Simulation summary

[WC] Na3AuO (Pm-3m) (remark: without LO-TO splitting): maximum zone-center phonon frequency (no LO-TO splitting) = 381 cm^-1
[DFT-r2SCAN] Cs2PdS2 (Immm): minimum optical phonon frequency ω_min at the Γ point (imaginary modes negative) = 45.05 cm^-1, directionally averaged lattice thermal conductivity κ_L at room temperature = 3.668 W/(m K), mean phonon thermal conductivity κ_ph at room temperature, excluding phonon-isotope scattering = 3.708 W/(m K)
[PBEsol+SOC] Mg4Sc4CoNi (Cmmm, no. 65): magnetic moment per atom = 0.03 μ_B/atom
[DFT-PBEsol] BeNa2I3Br (Cm), on the lattice of BeAg2I3Br: minimum optical phonon frequency ω_min at the Γ point (imaginary modes negative) = -27.88 cm^-1, direction-averaged optical dielectric constant = 3.383, zero-frequency electronic refractive index (directional average) = 1.839
[PET-OMat-S+D3(BJ) (machine-learned potential)] Cd7S2Se2Te3 (R3m, no. 160): minimum optical phonon frequency ω_min at the Γ point (imaginary modes negative) = 14.47 cm^-1
[DFT-r2SCAN] GeSi5C5Sn (P3m1, no. 156), pressure: 20 GPa: minimum optical phonon frequency ω_min at the Γ point (imaginary modes negative) = 66.43 cm^-1
[r2SCAN+rVV10] GeBi2Te4 (R-3m, no. 166), -3.6% uniaxial deformation along [1-100]: volume = 32.1 Å^3/atom; vs observed: unstrained GeBi2Te4 (R-3m): volume 29.61 Å³/atom (diffraction)
[AM05] Sr2Ca2Bi2S (I4/mmm): volume = 33.3 Å^3/atom
[DFT-HSE06] L21 MnFe2Ga (Fm-3m, no. 225) (remark: not the ground state; doubtful; without LO-TO splitting): maximum zone-center phonon frequency (no LO-TO splitting) = 184 cm^-1
[DFT-HSE06] HfTiMoZn (P4mm, no. 99): DOS near E_F (about ±0.2 eV) = 0.657 states/eV per atom, mean Fermi speed = 4.130 10⁵ m/s
[r2SCAN+D4] Rb4HCl2Br (P2/m, no. 10) (remark: doubtful): hole effective mass m_h* harmonically averaged over directions = 5.180 m0
[OFR2] Ta3FeRh2 (P4/mmm), on the lattice of Hf3FeRh2: DOS near E_F (about ±0.2 eV) = 1.186 states/eV per atom, spin polarisation in the vicinity of the Fermi level = 9.48 %, largest local magnetic moment (spin contribution) = 1.775 μ_B
[DFT-HSE06] Al2GaB2P5 (Cm, no. 8), under uniaxial strain of +4.5% in the [010] direction, other dimensions fixed: calculated band gap E_g = 1.49 eV
[r2SCAN+rVV10] Fe3N (P6322): DOS near E_F (about ±0.2 eV) = 0.593 states/eV per atom, spin polarisation in the vicinity of the Fermi level = -33.15 %, largest local magnetic moment (spin contribution) = 2.411 μ_B; vs observed: ordered moment 2 μB (powder, for Fe, SQUID magnetometry)
[DFT-r2SCAN] TiTaNb2 (F-43m, no. 216): volume = 17.8 Å^3/atom
[rVV10] BiSb3Se2Te4 (R3m, no. 160): minimum optical phonon frequency ω_min at the Γ point (imaginary modes negative) = 18.17 cm^-1
[DFT-PBEsol] Cs2Li2OIBr (I4mm, no. 107): volume = 28.0 Å^3/atom
[MACE-MPA-0 (machine-learned potential)] Au2Pt (Immm) (remark: without LO-TO splitting): maximum zone-center phonon frequency (no LO-TO splitting) = 126 cm^-1
[DFT-PBEsol] AgCu2InS4 (I-42m): minimum optical phonon frequency ω_min at the Γ point (imaginary modes negative) = 65.31 cm^-1, phonon-induced electrical resistivity parallel to the basal plane at room temperature = 39.71 uOhm cm, c-axis ρ_e-ph at room temperature = 32.15 uOhm cm, λ = 0.389, electron mean free path λ (300 K) = 4.969 nm
[DSH] Ca6ZrSe8 (Fm-3m): calculated lowest direct bandgap = 3.233 eV
[DFT-PBEsol] Ga2AlNP2 (I-4m2, no. 119): C13 = 80.07 GPa, C33 = 155.3 GPa, C44 = 67.94 GPa, isotropic Poisson ratio (VRH) = 0.275, Vickers hardness predicted by an empirical model = 8.498 GPa, longitudinal sound speed in the polycrystalline material = 6.762 km s⁻¹
[DFT-PBEsol] VNb2TaC4 (Pmm2, no. 25): compression modulus = 322 GPa
[WC] CoNi7 (Fm-3m, no. 225): spin polarisation in the vicinity of the Fermi level = -80.38 %, largest local magnetic moment (spin contribution) = 1.714 μ_B
[DFT-r2SCAN] Fr2Ag5AuS4 (C2/m, no. 12): ΔH_f = -0.54 eV atom⁻¹
[SevenNet-0 (machine-learned potential)] LaReSi2 (Cmcm): minimum optical phonon frequency ω_min at the Γ point (imaginary modes negative) = 57.53 cm^-1
[DFT-HSE06] In4Ga2AsP3Sb2 (P1, no. 1): effective mass of electrons = 0.06 m0
[r2SCAN+D3(BJ)] Mo3SSe4Te (Cm, no. 8), biaxially strained by -3.6% in the (100) plane: minimum optical phonon frequency ω_min at the Γ point (imaginary modes negative) = 87.19 cm^-1
[MS-B86bl] ordered Hg0.375Cd0.625S (R3m, no. 160): hole effective mass m_h* harmonically averaged over directions = 0.215 m0
[DFT-PBEsol] ordered Cs0.5Rb0.5NaS (P4mm, no. 99): effective mass of electrons = 0.28 m0
[DFT-r2SCAN] ZnHfO3 (Pnma, no. 62): direction-averaged optical dielectric constant = 4.596, zero-frequency electronic refractive index (directional average) = 2.144
[HISS] ordered Sr2AsCl0.5Br0.5 (P2/m, no. 10): calculated lowest direct bandgap = 2.244 eV
[DFT-PBEsol] ordered AuAlSe1.5Te0.5 (C2, no. 5), pressure: 4 GPa: volume = 22.3 Å^3/atom